First-principles data

HSE06@PBE predicts that Mo4Se7S in R3m has a calculated band gap of 1.3 eV.
HSE06@PBE predicts that Ca3MgF8 in Immm has a calculated band gap of 8.8 eV.
r2SCAN gives the (111) surface of Cs2SnI6 in Fm-3m (6.7 Å film) a calculated band gap of 1.0 eV.
In experiments on bulk Ti (P63/mmc), the band gap is 0 eV (a metal, no gap). PBE predicts that a (110)-oriented face-centered cubic titanium surface (t_film = 4.3 Å) has a calculated band gap of 0.0 eV.
RPBE predicts that a sheet of TiZrTe4 in P2/m (2 layers) has a calculated band gap of 0.0 eV.
rVV10 gives a sheet of WMoTe4 in Cm (4 layers) a calculated band gap of 0.8 eV.
Measurements on In0.5Ga0.5N (alloy, wurtzite, P63mc) find a band gap of 1.75 eV (film, 295 K, optical absorption). HSE06@PBE gives InGaN2 in I-42d a calculated band gap of 1.3 eV.
r²SCAN+SOC gives the (100) surface of VWN2 in Imm2 (9.8 Å film) a calculated band gap of 0.0 eV.
r2SCAN predicts that the (010) surface of HfZrO4 in Pmmn (5.4 Å film) has a calculated band gap of 3.0 eV.
HSE06@PBE gives β-germanium(IV) nitride in #176 a calculated band gap of 3.6 eV.
Experiment gives ZnSe0.5Te0.5 (alloy, F-43m) a band gap of 2.3 eV. GLLB-SC gives Zn2SeTe in P3m1 a calculated band gap of 1.1 eV.
HSE06@PBE predicts that rhombohedral ordered Cd0.5Zn0.5S in #160 has a calculated band gap of 2.3 eV.
HSEsol predicts that rhombohedral Au3NbS3Se in #160 has a calculated band gap of 1.3 eV.
revTPSS gives rhombohedral ordered Ga0.5Al0.5As0.25Sb0.75 in #160 a calculated band gap of 0.5 eV.
PBE predicts that a (11-20)-oriented rhombohedral ordered AlP0.2As0.8 surface in #160 (t_film = 6.0 Å) has a calculated band gap of 0.4 eV.
HSE06 gives a (10-10)-oriented hexagonal NaSbSn surface in #186 (t_film = 3.7 Å) a calculated band gap of 1.1 eV.
PBE0@PBE predicts that a two-dimensional structure of In6S2SeTe3 has a calculated band gap of 2.7 eV.
PBEsol gives a (100)-oriented orthorhombic PdPtW surface in #44 (t_film = 4.1 Å) a calculated band gap of 0.0 eV.
PBEsol gives tetragonal hafnium monocarbide (HfC) in #139 a calculated band gap of 0.0 eV.
HSE06@PBE gives a (11-20)-oriented rhombohedral ordered Cd0.5Mg0.5S0.5Se0.5 surface in #160 (t_film = 8.4 Å) a calculated band gap of 3.0 eV.
HSE06@PBE predicts that a sheet of ZrSnN2Cl2 in C2/m (1 layer) has a calculated band gap of 2.6 eV.
rSCAN gives the (11-20) surface of Al3PAsSb in P3m1 (8.2 Å film) a calculated band gap of 1.2 eV.
LDA predicts that a (110)-oriented Heusler Co2SnTi surface (t_film = 4.3 Å) has a calculated band gap of 0.0 eV.
When InAs (wurtzite, P63mc) is measured, the band gap is 0.48 eV (nanostructure, 10 K, polarized photocurrent spectroscopy). vdW-DF-cx predicts that wurtzite InAs in P63mc has a calculated band gap of 0.0 eV.